At the PBE0+D3(BJ)-ATM level, a two-dimensional (2D) nanosheet of Ga$_3$In$_3$SSe$_2$Te$_3$ (remark: doubtful) shows an electron affinity (EA) of 3.9 eV.

According to LDA, GeHfO$_6$Sr$_2$ (space group No. 225) (remark: doubtful) has a harmonic average of the effective mass of holes over crystal directions of 1.143 m_0.

According to HSE06@PBE, t-hafnia (+0.5% axial strain in the [001] direction) has a calculated lowest direct band-gap energy E$_{dir}$ of 6.553 eV. In experiments on unstrained HfO2 (monoclinic, P21/c), the smallest direct gap is 5.61 eV (powder, 300 K, diffuse reflectance).

According to LDA, sulfur (S) (space group No. 152) (remark: doubtful: it relaxed to a cell whose proportions differ from the given one's by over 8%) has a min. optical phonon freq. at Γ (imag. as negative) of 168.9 1/cm.

At the PBEsol level, tetragonal PTO (space group No. 99) shows a min. optical phonon freq. at Γ (imag. as negative) of 89.30 1/cm, a mean clamped-ion dielectric constant of 7.189, a mean long-wavelength refractive index of 2.681 and an optical birefringence (extraordinary minus ordinary) of -0.110. Experimentally, it has an electronic permittivity of 6.25 and a refractive index of 2.75 (tetragonal, at 589 nm).

At the PBE level, CoFe$_6$Mn (space group No. 123) ((001) biaxial strain, ε = -0.5%) shows a volume of 11 A^3/atom.

At the PBEsol level, KLiO$_6$Ta$_2$ (space group No. 155) shows a calculated lowest direct band-gap energy E$_{dir}$ of 2.528 eV.

At the PET-OMAD-S (machine-learned potential) level, Ga3NPAs (space group P3m1) shows an isotropic shear modulus μ (Hill approximation) of 42.38 GPa, a Young's modulus E in the Hill approximation of 109.6 GPa, a C$_{11}$ of 142.0 GPa, a C$_{12}$ of 60.83 GPa, a C$_{13}$ of 50.13 GPa and a C$_{33}$ of 191.9 GPa.

At the MACE-MPA-0 (machine-learned potential) level, AlB$_5$In$_2$N$_8$ (space group No. 156) ((0001) biaxial strain, ε = +2%) shows an E$_{strain}$ of 7.370 meV atom⁻¹ and an average in-plane stress (σ$_{xx}$ + σ$_{yy}$)/2 (tensile > 0) of 6.977 GPa.

According to r2SCAN, zinc-blende aluminum nitride ((001) biaxial strain, ε = +0.8%) has a min. optical phonon freq. at Γ (imag. as negative) of 651.3 1/cm and a mean clamped-ion dielectric constant of 4.269. In the lab, unstrained AlN (zinc blende, F-43m) shows an electronic permittivity of 4.2.

According to PBE, polar orthorhombic zirconium dioxide has a lattice parameter along the a axis of 5.325 Å, a b-axis lattice constant of 5.103 Å, a length of lattice vector c of 5.131 Å, a density of 5.870 g/cm3, an average distance from each atom to its closest neighbor of 2.079 Å and a shortest Zr nearest-neighbour distance of 2.048 Å. Measurements on ZrO2 (Pca21) find a = 5.26, b = 5.068, c = 5.077 Å (diffraction, on the paper's own axes). Measurements on ZrO2 (phase not stated) find a density of 6.1 g/cm³ (ceramic, hot isostatically pressed).

At the PBEsol level, a two-dimensional (2D) nanosheet of ordered PbS$_{0.5}$Se$_{0.5}$ (remark: doubtful) shows an average in-plane Young's modulus Y$_{2D}$ of 44.79 N/m.